hexagonal silica in P6_222 was studied in HSE06, where its theoretical band-gap energy equals 7.43 eV. In experiments on SiO2 (phase not stated), the band gap is 9.0 eV (indirect). monoclinic TiTaMoSi6 in P2 was studied in r2SCAN, where its density of states within about 0.2 eV of the Fermi energy equals 0.300 states/eV per atom. β-germanium nitride in P6_3/m was studied in r2SCAN, where its lattice parameter along the a axis equals 8.051 angstrom, its unit-cell parameter c equals 3.083 angstrom, its volumetric mass density equals 5.256 g/cm3 and its average nearest-neighbor distance equals 1.836 angstrom. In experiments on it, a = 8.032, c = 3.078 Å (β). In experiments on Ge3N4 (phase not stated), the density is 5.25 g/cm³ (300 K). Within PBE, orthorhombic RbLiTa2O6 in Amm2 ((001) biaxial strain, ε = -3%) is found to have a strain energy of 26.15 meV/atom and a mean biaxial stress (tension positive) of -10.61 GPa. Within PBE, wurtzite magnesium telluride (ε_biax = +2.4% in the (0001) plane, all other strains zero) is found to have a strain energy of 8.756 meV/atom and a mean biaxial stress (tension positive) of 1.733 GPa. Within PBEsol, Ni2Zn2SbAs in P4mm is found to have an E_form of -0.13 eV/atom. wurtzite gallium nitride (ε_biax = +3.6% in the (0001) plane, all other strains zero) was studied in HSE06@PBE, where its theoretical Eg (direct) equals 2.296 eV. In experiments on unstrained GaN (wurtzite, P63mc), the band gap is 3.4 eV (optical). NbMnIrNi in Pmm2 (+1% uniaxial strain along [100], other dimensions held) was studied in PBEsol, where its density of states within about 0.4 eV of the Fermi energy equals 0.954 states/eV per atom, its largest atomic spin magnetic moment equals 2.749 μB, its strain energy equals 1.231 meV/atom and its applied uniaxial stress (σ > 0 for tension) equals 3.324 GPa. Within PBE+U, tetragonal TeMoO6 in P4/mmm (under an applied pressure of 2.5 GPa) is found to have a density of states within about 0.2 eV of the Fermi energy of 0.113 states/eV per atom. Within LDA, alpha-BeCl2 in Ibam (+2% biaxial strain in the (100) plane) is found to have a hole effective mass (harmonic mean over directions) of 2.440 m_e, a strain energy of 1.457 meV/atom and a mean biaxial stress (tension positive) of 0.948 GPa. WVS4 in P-6m2 (-1% biaxial strain in the (0001) plane) was studied in PBE+D3(BJ), where its ε⊥ (normal to the (0001) plane) equals 0.275 %. Within PBEsol, rhombohedral MgZnSSe in R3m is found to have a volumetric mass density of 3.709 g/cm3, an average nearest-neighbor distance of 2.406 angstrom, a lattice parameter along the a axis of 3.981 angstrom, a unit-cell parameter c of 78.56 angstrom and a mean Mg-site bond distance (CN = 4) of 2.481 angstrom. Within PBE, monoclinic TiGe2O6 in C2 ((001) biaxial strain, ε = +2.25%) is found to have a strain energy of 1.538 meV/atom and a mean biaxial stress (tension positive) of 1.014 GPa. orthorhombic GdZn3 in Pmmm was studied in PBE (remark: not the ground state), where its volumetric mass density equals 7.314 g/cm3, its average nearest-neighbor distance equals 3.039 angstrom, its lattice parameter along the a axis equals 4.282 angstrom, its b lattice parameter equals 4.315 angstrom, its unit-cell parameter c equals 4.342 angstrom and its mean Gd-site bond distance (CN = 12) equals 3.050 angstrom. orthorhombic lithium metagermanate in Cmc2_1 ((010) biaxial strain, ε = +0.5%) was studied in PBE, where its theoretical Eg (direct) equals 3.708 eV. Measurements on unstrained Li2GeO3 (Cmc21) find an optical gap of 6.0 eV. tetragonal TiZrCN in P4/mmm (ε_[100] = -1.5%, uniaxial) was studied in revTPSS, where its density of states within about 0.2 eV of the Fermi energy equals 0.321 states/eV per atom, its mean magnitude of the group velocity on the Fermi surface equals 6.291 10⁵ m/s, its strain energy equals 3.574 meV/atom and its applied uniaxial stress (σ > 0 for tension) equals -6.313 GPa. hexagonal PbSnAs2 in P-6m2 was studied in LDA, where its mean atomic volume equals 28.9 Å3/atom. Within PBE+U, FeCl2 in P42/mnm (remark: not the ground state) is found to have a largest atomic spin magnetic moment of 3.594 μB. Experimentally, FeCl2 (hexagonal, R-3m) has an ordered moment of 4.4 μB (for Fe, neutron diffraction). Within PBE, trigonal CdGeNSb in P3m1 (lattice parameters set to CdTiNSb values) (remark: doubtful) is found to have a density of states within about 0.2 eV of the Fermi energy of 0.052 states/eV per atom. Within PBEsol, trigonal AuNiSn2 in P-3m1 is found to have a mean atomic volume of 19.4 Å3/atom. monoclinic Sn2Zn3SSe4 in Cm was studied in r2SCAN, where its volumetric mass density equals 5.801 g/cm3, its average nearest-neighbor distance equals 2.543 angstrom, its lattice parameter along the a axis equals 12.05 angstrom, its b lattice parameter equals 5.776 angstrom, its unit-cell parameter c equals 8.654 angstrom and its β angle of the conventional unit cell equals 132.0 degrees. orthorhombic Co3Ni2Si10 in Immm ((100) biaxial strain, ε = -1%) was studied in PBE, where its mean atomic volume equals 12.8 Å3/atom. Within PBEsol, cubic GeNiSi in F-43m (lattice parameters set to PtNiSi values) is found to have a net magnetization of 0.00 Bohr magnetons per atom. rhombohedral W3Mo4 in R-3m was studied in PET-OMat-S (machine-learned potential) (remark: without LO-TO splitting), where its highest Γ-point phonon frequency equals 219 cm^-1.